Simulation summary

| Compound | Space group | System | experimental value | Functional | Remark | Result |
|---|---|---|---|---|---|---|
| AgO (argentic oxide) | P4₂/mmc, #131 | biaxially strained by +0.75% in the (001) plane | - | PET-OMat-S (machine-learned potential) | without LO-TO splitting | maximum zone-center phonon frequency (no LO-TO splitting) 426 cm^-1 |
| Fe₂AlO₄ spinel | - | - | - | AM05 | - | net spin moment 1.29 μ_B/atom |
| wurtzite cadmium monosulfide | P6₃mc, #186 | - | volume 25.12 Å³/atom (diffraction) | r2SCAN meta-GGA | - | atomic volume 25.5 Å^3/atom |
| Sr₂AgInO₄ | P4/mmm, #123 | - | - | GGA-PBE | - | atomic volume 18.1 Å^3/atom |
| PrCr₂B₂ | Fddd, #70 | - | - | GGA-PBE | - | length of lattice vector a 6.494 Å; length of lattice vector b 9.335 Å; cell length c 9.364 Å |
| CuScCl4 | Cmmm | at 6 GPa | - | GGA-PBEsol | - | length of lattice vector a 7.902 Å; length of lattice vector b 8.210 Å; cell length c 3.561 Å; volumetric mass density 3.598 g/cm^3; average nearest-neighbor distance 2.387 Å; average Sc-site bond length (6 nearest neighbors) 2.434 Å |
| Sc7GaN8 | P2/m | - | - | GGA-PBE | doubtful: the gap is so narrow that the bands may be inverted | me* 0.22 m₀ |
| Sn₂Si₂CGe₃ | Amm2, #38 | under uniaxial strain of +1% in the [010] direction | - | GGA-PBEsol | - | maximum first-shell bond length around tin 2.533 Å; mean transverse strain ε_trans -0.406 % |
| In₂Ga₂AlN₅ | Imm2, #44 | - | - | DFT-LDA | - | directionally averaged hole effective mass (harmonic mean) 0.277 m₀ |
| VWS₂Se₂ | P-6m2, #187 | constrained to the TaWS₂Se₂ lattice | - | PBE+D3(BJ) | - | net spin moment 0.13 μ_B/atom |
| WMoN2 | P-3m1 | +1.2% biaxial strain in the (0001) plane | - | SevenNet-l3i5 (machine-learned potential) | - | elastic strain energy 4.876 meV atom⁻¹; ⟨σ∥⟩ (tension positive) 6.065 GPa |
| ZrMoSe₄ | P-6m2, #187 | - | - | GFN1-xTB (tight binding) | doubtful: it relaxed to a cell whose proportions differ from the given one's by over 8% | C33 68.48 GPa; C44 3.60 GPa; νH 0.349 |
| Nb₃TiN₄ | P-6m2, #187 | ε_biax = -3% in the (0001) plane, all other strains zero | - | PET-MAD-S 1.6 (machine-learned potential) | - | elastic strain energy 38.30 meV atom⁻¹; ⟨σ∥⟩ (tension positive) -20.45 GPa |
| ordered MgTe₀.₂₅Se₀.₇₅ | R3m, #160 | biaxially strained by -1% in the (0001) plane | - | DFT-LDA | - | directionally averaged hole effective mass (harmonic mean) 0.434 m₀; elastic strain energy 1.389 meV atom⁻¹; ⟨σ∥⟩ (tension positive) -0.836 GPa |
| In₃Cl₂I | P-6m2, #187 | - | - | GGA-PBE | - | calculated band-gap energy 1.18 eV |
| ordered Mn₃Ga₀.₅Al₀.₅ | Cmmm, #65 | - | - | GGA-PBEsol | - | maximum first-shell bond length around gallium 2.636 Å |
| ordered NiSi₀.₅Ge₀.₅ | Pmc2₁, #26 | under uniaxial strain of -0.75% in the [010] direction | - | GGA-PBE | - | length of lattice vector a 3.464 Å; length of lattice vector b 5.685 Å; cell length c 5.250 Å; volumetric mass density 7.007 g/cm^3; average nearest-neighbor distance 2.315 Å; min. Ge–1NN distance 2.342 Å |
| CeZr | R-3m, #166 | - | - | GGA-PBEsol | - | DOS near EF (about ±0.2 eV) 2.405 states/eV per atom; average vF 2.700 10⁵ m/s |
| MgZnSn₂O₆ | R3, #146 | - | - | GGA-PBEsol | doubtful: it includes the strain energy of another functional's geometry | formation energy from the elements -1.91 eV/atom |
| ordered Ga₀.₂₅Al₀.₇₅P | Cm, #8 | - | - | r2SCAN meta-GGA | - | length of lattice vector a 12.82 Å; length of lattice vector b 3.867 Å; cell length c 6.695 Å; volumetric mass density 2.789 g/cm^3; average nearest-neighbor distance 2.367 Å; conventional-cell β 100.0 degrees |
| Mn₆AlSnC₂ | P4/mmm, #123 | - | - | SevenNet-0 (machine-learned potential) | - | atomic volume 11.4 Å^3/atom |
| SrHfCu10 | P6/mmm | -0.75% biaxial strain in the (10-10) plane | - | GGA-PBEsol | - | atomic volume 14.1 Å^3/atom |
| AlB₅As₆ | Pm, #6 | biaxially strained by +2% in the (100) plane | - | rev-vdW-DF2 | - | maximum first-shell bond length around arsenic 2.413 Å; out-of-plane strain normal to (100) -0.750 % |
| ordered Sn₀.₀₆₂₅Ge₀.₁₈₇₅Si₀.₇₅ | R3m, #160 | - | - | DFT-LDA | - | atomic volume 20.7 Å^3/atom |